First-principles data

HfTiO4 (I-4m2) (+1.6% biaxial strain in the (001) plane) was studied in DFT-LDA (remark: without LO-TO splitting), where its highest Γ-point phonon frequency equals 664 1/cm.
monoclinic MgH4ZnO4 (P2/m) (+2.4% biaxial strain in the (100) plane) was studied in PBE+D3(BJ) (remark: without LO-TO splitting), where its highest Γ-point phonon frequency equals 3709 1/cm.
Within MACE-MPA-0 (machine-learned potential), tetragonal FeCoPd2 (I-4m2) (remark: without LO-TO splitting) is found to have a highest Γ-point phonon frequency of 210 1/cm.
Measurements on unstrained SnS2 (P-3m1) find a highest zone-centre phonon of 339 cm⁻¹ (single crystal, room-temperature far-infrared reflectivity). Within PBE+D3(BJ), 2H-SnS2 (P-3m1) (+1% uniaxial strain along [1-100]) (remark: without LO-TO splitting) is found to have a highest Γ-point phonon frequency of 332 1/cm.
BaMgAsCl (P4/nmm) was studied in RPBE (remark: without LO-TO splitting), where its highest Γ-point phonon frequency equals 303 1/cm.
trigonal Ga3PBiSb (P3m1) was studied in DFT (PBE) (remark: without LO-TO splitting), where its highest Γ-point phonon frequency equals 319 1/cm.
Within DFT (r2SCAN), trigonal ScCu2InO4 (P-3m1) (+1% biaxial strain in the (0001) plane) (remark: without LO-TO splitting) is found to have a highest Γ-point phonon frequency of 735 1/cm.
Within PET-OMat-S (machine-learned potential), SbSe3 (P4/mmm) (+5.4% shear strain between [001] and [100]) (remark: without LO-TO splitting) is found to have a highest Γ-point phonon frequency of 110 1/cm.
monoclinic CsRbGe2Br6 (Pm) was studied in DFT (PBEsol) (remark: without LO-TO splitting), where its highest Γ-point phonon frequency equals 220 1/cm.
In the lab, Si0.5Ge0.5 (diamond-type random alloy, Fd-3m) shows a highest zone-centre phonon of 490 cm⁻¹ (film, 300 K, Raman scattering). SiGe (R-3m) (-1.5% biaxial strain in the (11-20) plane) was studied in DFT (PBEsol) (remark: without LO-TO splitting), where its highest Γ-point phonon frequency equals 484 1/cm.
monoclinic NaLi3H8N4 (C2) (at 3 GPa) was studied in PET-MAD-S 1.6+D3(BJ) (machine-learned potential) (remark: doubtful: it relaxed to a cell whose proportions differ from the given one's by over 8%; without LO-TO splitting), where its highest Γ-point phonon frequency equals 3521 1/cm.
Experiment gives SiC (3C (zinc blende), F-43m) a highest zone-centre phonon of 797.5 cm⁻¹ (292 K, FTIR reflectance). 2H-SiC (P63mc) was studied in DFT (PBE) (remark: without LO-TO splitting), where its highest Γ-point phonon frequency equals 815 1/cm.
La3Ir8Ag (R3m) was studied in PET-MAD-S 1.6 (machine-learned potential) (remark: without LO-TO splitting), where its highest Γ-point phonon frequency equals 232 1/cm.
Within DFT (r2SCAN), tetragonal Si3C (P-4m2) (+1.2% biaxial strain in the (001) plane) (remark: without LO-TO splitting) is found to have a highest Γ-point phonon frequency of 618 1/cm.
Within PET-OMat-S+D3(BJ) (machine-learned potential), a sheet of HfZrS2Se2 (+1% biaxial strain in its plane) (remark: without LO-TO splitting) is found to have a highest Γ-point phonon frequency of 301 1/cm.
Li2Ca2Mg2O5 (P-3m1) (on the lattice of Li2Sr2Mg2O5) was studied in DFT (PBE) (remark: without LO-TO splitting), where its highest Γ-point phonon frequency equals 549 1/cm.
Within DFT (PBE), CuPt-ordered In2PAs (R3m) (+2% biaxial strain in the (0001) plane) (remark: without LO-TO splitting) is found to have a highest Γ-point phonon frequency of 284 1/cm.
As measured, CsO2 (I4/mmm) at ambient pressure has a highest zone-centre phonon of 1137 cm⁻¹ (300 K, Raman). Within DFT (r2SCAN), tetragonal CsO2 (at 4 GPa) (remark: without LO-TO splitting) is found to have a highest Γ-point phonon frequency of 1209 1/cm.
Within MACE-MPA-0 (machine-learned potential), tetragonal SrCaHf2O6 (P4/mmm) (remark: without LO-TO splitting) is found to have a highest Γ-point phonon frequency of 826 1/cm.
Within DFT (r2SCAN), tetragonal BaCaHf2O6 (P4/mmm) (remark: without LO-TO splitting) is found to have a highest Γ-point phonon frequency of 831 1/cm.
Within PET-OMat-S (machine-learned potential), orthorhombic CoPt2Ni (Cmmm) (remark: without LO-TO splitting) is found to have a highest Γ-point phonon frequency of 244 1/cm.
Within DFT (PBE), Pb2SnTiO6 (P4mm) (remark: without LO-TO splitting) is found to have a highest Γ-point phonon frequency of 723 1/cm.
rhombohedral In7P5As2 (R3m) was studied in MACE-MPA-0 (machine-learned potential) (remark: without LO-TO splitting), where its highest Γ-point phonon frequency equals 325 1/cm.
orthorhombic ordered Ge0.125Si0.875 (Pmm2) was studied in DFT (PBEsol) (remark: without LO-TO splitting), where its highest Γ-point phonon frequency equals 501 1/cm.